Computed values

Compound; Symmetry; Case; Functional; Remark; Result; lab value
AlCoCuNi; Pmmm; -; PBEsol; -; net magnetization 0.2 Bohr magnetons per atom; -
Mg2GeSe4; Fd-3m; at 4.5 GPa; PBEsol; -; softest optical mode frequency at q = 0 (negative if unstable) 40.97 cm^-1; -
KRbCrH5; Pmmm; -; HISS; not the ground state; "Hill-averaged Poisson ratio 0.219; longitudinal wave velocity of the polycrystalline aggregate 4.288 km s⁻¹; transverse sound velocity vt of the polycrystalline aggregate 2.573 km s⁻¹; θD from elastic constants 330.0 K"; -
ReRhCoSi; F-43m; -; HISS; -; softest optical mode frequency at q = 0 (negative if unstable) 193.5 cm^-1; -
ZnTe; F-43m; at 2 GPa; DD-r2SCANH; -; theoretical VBM–CBM gap 2.7 eV; ZnTe (cubic, F-43m) at ambient pressure: band gap 2.26 eV (300 K)
Cs2N3I; P4/mbm; -; r²SCAN; -; softest optical mode frequency at q = 0 (negative if unstable) 42.11 cm^-1; -
fergusonite lutetium niobate; -; +2.4% uniaxial strain along [100]; PBEsol; -; static k value 22; unstrained LuNbO4 (C2/c): static permittivity 17.4 (ceramic, microwave frequency (GHz))
TiRhNi2; I4/mmm; on the lattice of TiRhCu2; r²SCAN; -; net magnetization 0.3 Bohr magnetons per atom; -
HfTiN2O; I4mm; +1.6% biaxial strain in the (110) plane; PBEsol; doubtful; "mean clamped-ion dielectric constant 7.388; n∞ (orientational average) 2.718"; -
hafnium tetrabromide; P2/c; -; HSE06+BSE; -; "binding energy of the lowest Q = 0 exciton 1.520 eV; lowest bright exciton energy 3.569 eV; RI at 589 nm (incl. excitons) 2.146"; -
MnGaO3; P63/mmc; -; HSE06; -; mean atomic volume 10 Å³/atom; -
TaMo; Cmmm; -; PBEsol; without LO-TO splitting; highest-frequency Γ mode without LO–TO splitting 226 cm^-1; -
cobalt distannide; Fm-3m; +0.5% biaxial strain in the (001) plane; r²SCAN; -; mean atomic volume 19 Å³/atom; unstrained CoSn2 (I4/mcm): volume 18.42 Å³/atom (diffraction)
Y2PtNi; P4/mmm; -; HSE06; doubtful; average vF 7.395 10⁵ m/s; -
Rb2AuBr; R3m; -; PBEsol; -; bulk modulus B 12 GPa; -
ordered CdSe0.5Te0.5; P-4m2; -; LDA; -; theoretical min. direct gap 0.361 eV; -
WSi; P4/nmm; +1% uniaxial strain along [100]; LDA; -; softest optical mode frequency at q = 0 (negative if unstable) 169.9 cm^-1; -
titanium monosilicide; P4/mmm; -; r²SCAN; doubtful; density of states within about 0.2 eV of the Fermi energy 0.466 states/eV per atom; -
aluminum antimonide; P63/mmc; -; r²SCAN; -; "density of states within about 0.2 eV of the Fermi energy 0.322 states/eV per atom; average vF 8.229 10⁵ m/s"; -
Ga2Al5P4As3; R3m; -; PBEsol; -; directionally averaged hole effective mass (harmonic mean) 0.267 mₑ; -
Ca6HfSe8; Fm-3m; -; PBEsol; -; static k value 13; -
CsBiTe2; R-3m; -; PET-OMAD-S (machine-learned potential); -; "softest optical mode frequency at q = 0 (negative if unstable) 44.17 cm^-1; directionally averaged lattice thermal conductivity κL at 300 K 1.135 W/(m·K); κ_lat ⊥ c at 300 K 1.155 W/(m·K); c-axis component of the lattice thermal conductivity tensor at 300 K 1.094 W/(m·K); isotropic average of the lattice thermal conductivity tensor at 300 K in the absence of isotopic disorder 1.137 W/(m·K)"; -
BaCaNi; P21/m; +2% uniaxial strain along [100], other dimensions held; r2SCAN+rVV10; -; "strain energy per atom 0.888 meV/atom; uniaxial normal stress (compression negative) 0.395 GPa"; -
Fe5Ge; C2/m; -; HSE06; -; net magnetization 2.4 Bohr magnetons per atom; -